Q: What does DFT (LDA) give for T′-La$_2$CuO$_4$ (biaxial ε$_∥$ = +2%, (001) plane)?
A: The calculated bandgap energy is 0.00 eV.

Task: estimate the HISS result for rutile SnO$_2$ in P4$_2$/mnm (+1.6% [110] uniaxial strain).
Answer: calculated bandgap energy 4.28 eV
Experiment gives SnO2 (P42/mnm) a band gap of 3.6 eV (n-type).

Task: estimate the r2SCAN50 result for rhombohedral NaBiSe$_2$ in R$\bar{3}$m.
Answer: calculated bandgap energy 3.69 eV

Task: estimate the DFT-PBEsol result for trigonal Ba$_3$Zr$_2$PbO$_9$ in P$\bar{3}$m1 (-2.25% biaxial (0001) strain at constant perpendicular cell length).
Answer: calculated bandgap energy 3.40 eV

Task: estimate the DFT-r2SCAN result for YIn4As5 in I-4m2.
Answer: calculated bandgap energy 0.39 eV

Q: What does BLYP give for Co2RhAl3 in Cmmm?
A: The calculated bandgap energy is 0.00 eV.

Q: What does HSE06+D3(BJ) give for orthorhombic InBiS$_3$ in Cmc2$_1$?
A: The calculated bandgap energy is 2.00 eV.
In the lab, InBiS3 (Pnma) shows a band gap of 1.3 eV (film, 500 nm, optical absorption).

Q: What does HISS give for cubic PdMn$_7$ in Fm$\bar{3}$m?
A: The calculated bandgap energy is 0.00 eV.